First-principles data

| crystal | space group | system | method | remark | result | experimental value |
|---|---|---|---|---|---|---|
| La₃Ni₂N₃P₂ | I4/mmm, #139 | - | r²SCAN | - | lattice constant a 3.803 Å; lattice constant c 21.40 Å; density 6.846 g/cm³; mean distance to the nearest neighbour 2.170 Å | - |
| Pd₃InSn₂ | P6̄m2, #187 | at 4 GPa | r²SCAN | - | lattice constant a 5.561 Å; lattice constant c 4.447 Å; density 9.364 g/cm³; mean distance to the nearest neighbour 2.748 Å; shortest distance from Sn to its first shell of neighbours 2.740 Å; longest distance from Sn to its first shell of neighbours 2.780 Å | - |
| Ag12In3Sn | P4/mmm | - | r²SCAN | - | lattice constant a 4.185 Å; lattice constant c 16.89 Å; density 9.870 g/cm³; mean distance to the nearest neighbour 2.959 Å | - |
| Ca₂CuO₃ | Immm, #71 | - | GGA-PBEsol | - | lattice constant a 3.236 Å; lattice constant b 3.781 Å; lattice constant c 12.04 Å; density 4.323 g/cm³; mean distance to the nearest neighbour 2.038 Å | a = 3.259, b = 3.779, c = 12.239 Å (diffraction, on the paper's own axes), density = 4.21 g/cm³ (single crystal, X-ray density) |
| HBr phase III | Cmc2₁, #36 | (001) plane strained biaxially by -2.4% | r2SCAN+D3(BJ) | doubtful | lattice constant a 6.051 Å; lattice constant c 5.489 Å | HBr (Cmc21): a = 6.12, b = 5.44, c = 5.614 Å (diffraction, on the paper's own axes) |
| SnTaMoS₆ | P3m1, #156 | - | r2SCAN+rVV10 | - | lattice constant a 3.437 Å; lattice constant c 17.68 Å; density 5.399 g/cm³; mean distance to the nearest neighbour 2.483 Å | - |
| S₂As₂O₉ | P2₁/c, #14 | at 1.5 GPa | r2SCAN+D3(BJ) | - | lattice constant a 6.601 Å; lattice constant b 6.460 Å; lattice constant c 15.79 Å; density 3.534 g/cm³; mean distance to the nearest neighbour 1.539 Å; shortest distance from O to its first shell of neighbours 1.432 Å | - |
| La2NSeF | C2/m | - | r²SCAN | - | lattice constant a 13.54 Å; lattice constant b 4.069 Å; lattice constant c 9.851 Å; density 5.873 g/cm³; mean distance to the nearest neighbour 2.536 Å; β of the conventional cell 125.7 ° | - |
| CrPt | Pmma, #51 | (001) plane strained biaxially by -3% | r²SCAN | - | lattice constant a 4.290 Å; lattice constant b 2.672 Å; lattice constant c 4.864 Å; density 14.72 g/cm³; mean distance to the nearest neighbour 2.632 Å; shortest distance from Pt to its first shell of neighbours 2.632 Å | - |
| W₂Mo₂CrC₅ | Amm2, #38 | (001) plane strained biaxially by -4.5% | r²SCAN | - | lattice constant a 2.673 Å; lattice constant b 2.754 Å; lattice constant c 25.56 Å; density 11.85 g/cm³; mean distance to the nearest neighbour 2.104 Å; shortest distance from C to its first shell of neighbours 2.051 Å | - |
| HgN6 | P21/c | -1.5% biaxial strain in the (100) plane | rev-vdW-DF2 | - | lattice constant a 3.873 Å; lattice constant b 16.25 Å; lattice constant c 7.825 Å; density 4.083 g/cm³; mean distance to the nearest neighbour 1.307 Å; shortest distance from N to its first shell of neighbours 1.153 Å | - |
| OsHBr₂Cl₄ | C2/m, #12 | (100) plane strained biaxially by -1% | HSE06+D3 | - | lattice constant a 6.715 Å; lattice constant b 10.92 Å; lattice constant c 6.351 Å; density 3.837 g/cm³; mean distance to the nearest neighbour 2.054 Å; shortest distance from Cl to its first shell of neighbours 2.270 Å | - |
| C10H14FeN4O12 | P-1 | - | r2SCAN+rVV10 | - | lattice constant a 4.943 Å; lattice constant c 9.479 Å; density 2.056 g/cm³; mean distance to the nearest neighbour 1.138 Å; shortest distance from Fe to its first shell of neighbours 2.026 Å; longest distance from Fe to its first shell of neighbours 2.159 Å | a = 5.036, b = 9.626, c = 8.128 Å (292 K, X-ray diffraction, on the paper's own axes) |
| La₄Bi₃Te | Fmmm, #69 | - | r²SCAN | - | lattice constant a 9.357 Å; lattice constant b 9.363 Å; lattice constant c 13.24 Å; density 7.505 g/cm³; mean distance to the nearest neighbour 3.301 Å | - |
| VSnS₂Se₂ | Pm, #6 | - | rev-vdW-DF2 | - | lattice constant a 5.764 Å; lattice constant b 3.526 Å; lattice constant c 6.479 Å; density 4.941 g/cm³; mean distance to the nearest neighbour 2.449 Å; β of the conventional cell 91.19 ° | - |
| Co₂AlSi | Fm3̄m, #225 | spin-unpolarized | GGA-PBEsol | - | lattice constant a 5.553 Å; density 6.708 g/cm³; mean distance to the nearest neighbour 2.405 Å | - |
| Sn₂Pb₂GeSTe₄ | Imm2, #44 | - | r²SCAN | - | lattice constant a 4.431 Å; lattice constant b 22.08 Å; lattice constant c 6.475 Å; density 6.642 g/cm³; mean distance to the nearest neighbour 2.895 Å; shortest distance from Te to its first shell of neighbours 3.001 Å | - |
| C₂H₁₈CdN₂O₁₂S₂ | P1̄, #2 | at 0.5 GPa | rVV10 | - | lattice constant a 6.928 Å; lattice constant b 7.216 Å; lattice constant c 7.390 Å; density 2.200 g/cm³; mean distance to the nearest neighbour 1.194 Å; shortest distance from Cd to its first shell of neighbours 2.303 Å | C2H18CdN2O12S2 (P-1): a = 6.911, b = 7.306, c = 7.363 Å (single crystal, 293 K, single-crystal X-ray diffraction, on the paper's own axes) |
| TaRu₈ | I4/mmm, #139 | - | r²SCAN | - | lattice constant a 8.154 Å; lattice constant c 3.815 Å; density 12.96 g/cm³; mean distance to the nearest neighbour 2.645 Å | - |
| CuS₂O₇ | P1̄, #2 | - | r²SCAN | - | lattice constant a 5.022 Å; lattice constant b 6.767 Å; lattice constant c 8.148 Å; density 2.940 g/cm³; mean distance to the nearest neighbour 1.509 Å; shortest distance from O to its first shell of neighbours 1.422 Å | - |
| TiWCSi | R3m | -1.2% biaxial strain in the (0001) plane | r²SCAN | - | lattice constant a 3.037 Å; lattice constant c 19.43 Å; density 8.722 g/cm³; mean distance to the nearest neighbour 2.242 Å; shortest distance from Ti to its first shell of neighbours 2.087 Å; longest distance from Ti to its first shell of neighbours 2.087 Å | - |
| Ti₇Cr₆ | R3̄m, #166 | - | r²SCAN | - | lattice constant a 4.794 Å; lattice constant c 27.79 Å; density 5.826 g/cm³; mean distance to the nearest neighbour 2.518 Å | - |
| PbGe3C2 | P3m1 | -0.75% biaxial strain in the (11-20) plane | r²SCAN | - | lattice constant a 3.657 Å; lattice constant c 9.111 Å; density 7.026 g/cm³; mean distance to the nearest neighbour 2.053 Å; shortest distance from Ge to its first shell of neighbours 1.942 Å; longest distance from Ge to its first shell of neighbours 2.200 Å | - |
| Lu₂SnO | P4/nmm, #129 | +3% [110] uniaxial strain | r²SCAN | - | lattice constant a 4.454 Å; lattice constant c 8.507 Å; density 9.542 g/cm³; mean distance to the nearest neighbour 2.469 Å; shortest distance from O to its first shell of neighbours 2.231 Å; longest distance from O to its first shell of neighbours 2.306 Å | - |
| TiRh₄ZnCdAl | P4mm, #99 | +1% [001] uniaxial strain | r²SCAN | - | lattice constant a 4.289 Å; lattice constant c 12.49 Å; density 9.599 g/cm³; mean distance to the nearest neighbour 2.634 Å; shortest distance from Ti to its first shell of neighbours 2.623 Å; longest distance from Ti to its first shell of neighbours 3.238 Å | - |
| Sc2V2AsP3O16 | Cm | no spin | r²SCAN | - | lattice constant a 14.74 Å; lattice constant b 5.432 Å; lattice constant c 7.985 Å; density 3.770 g/cm³; mean distance to the nearest neighbour 1.637 Å | - |
| TaSbRh₆ | P4/mmm, #123 | -2.4% [110] uniaxial strain | r²SCAN | - | lattice constant a 3.852 Å; lattice constant c 7.888 Å; density 13.06 g/cm³; mean distance to the nearest neighbour 2.687 Å; shortest distance from Rh to its first shell of neighbours 2.687 Å; longest distance from Rh to its first shell of neighbours 2.806 Å | - |
| Mg4Sn3GeAs8 | P1 | +2% uniaxial strain along [001] | HSE06 | - | lattice constant a 6.891 Å; lattice constant b 7.221 Å; lattice constant c 8.700 Å; density 4.316 g/cm³; mean distance to the nearest neighbour 2.554 Å; shortest distance from Ge to its first shell of neighbours 2.443 Å | - |
| Y2CoMnCSi2 | Cm | - | r²SCAN | - | lattice constant a 10.58 Å; lattice constant b 3.927 Å; lattice constant c 6.751 Å; density 5.530 g/cm³; mean distance to the nearest neighbour 2.147 Å; β of the conventional cell 129.6 ° | - |
| SrCa3Rh2Ag2N2 | Fmmm | - | r²SCAN | - | lattice constant a 7.584 Å; lattice constant b 10.14 Å; lattice constant c 10.36 Å; density 5.481 g/cm³; mean distance to the nearest neighbour 2.417 Å | - |
| TaW₆Al | R3̄m, #166 | - | r²SCAN | - | lattice constant a 4.487 Å; lattice constant c 22.00 Å; density 17.03 g/cm³; mean distance to the nearest neighbour 2.725 Å | - |
| SiTe | Cmc2₁, #36 | +1.5% [001] uniaxial strain | r2SCAN+rVV10 | - | lattice constant a 3.842 Å; lattice constant c 4.126 Å; density 4.447 g/cm³; mean distance to the nearest neighbour 2.462 Å; shortest distance from Te to its first shell of neighbours 2.540 Å; longest distance from Te to its first shell of neighbours 2.540 Å | - |